## zincblende AlP
PBE0 results
calculated bandgap: 3.0 eV
experiment: band gap = 2.52 eV (0 K, indirect)

## KCl, slab model of the (110) surface, t ≈ 9 Å, outermost K atoms replaced with Rb
r²SCAN results
calculated bandgap: 5.2 eV

## Re2C in No. 194, (10-10) surface, d_slab = 9.9 Å
r²SCAN results
calculated bandgap: 0.0 eV

## SiSn in F-43m
GGA-PBE results
calculated bandgap: 0.5 eV

## anti-Ruddlesden-Popper Sr4Sb2O in I4/mmm, (100) surface, 12.3 Å film
PBE+D4 results
calculated bandgap: 0.0 eV

## cotunnite-type ThS2, (001) surface, d_slab = 12.8 Å
GGA-PBEsol results
calculated bandgap: 1.5 eV

## orpiment (As2S3), 2D form, 1-layer-thick film
r²SCAN+D3(BJ) results
calculated bandgap: 2.6 eV
experiment: bulk As2S3 (monoclinic, P21/c): band gap = 2.5 eV

## BAlN2 in P3m1, (11-20) surface, 8.6 Å film
PBE+D3(BJ) results
calculated bandgap: 2.7 eV

## CoCl2 in P-3m1, sheet, 2 layers
HSEsol results
calculated bandgap: 3.8 eV
experiment: CoCl2 (R-3m): band gap = 3.9 eV (film, 1 layer, scanning tunnelling spectroscopy at low temperature)

## cubic diamond (C)
LDA results
calculated bandgap: 4.2 eV
experiment: band gap = 5.5 eV (diamond, 300 K)

## LaYO3 in No. 164, (11-20) surface, d_slab = 5.6 Å
HSE06 results
remark: doubtful: the cell's symmetry or starting geometry may have kept it from a lower structure
calculated bandgap: 3.4 eV

## InGaNAs in No. 156, (11-20) surface, d_slab = 5.3 Å
GGA-PBE results
remark: doubtful: the gap is so narrow that the bands may be crossed or inverted
calculated bandgap: 0.1 eV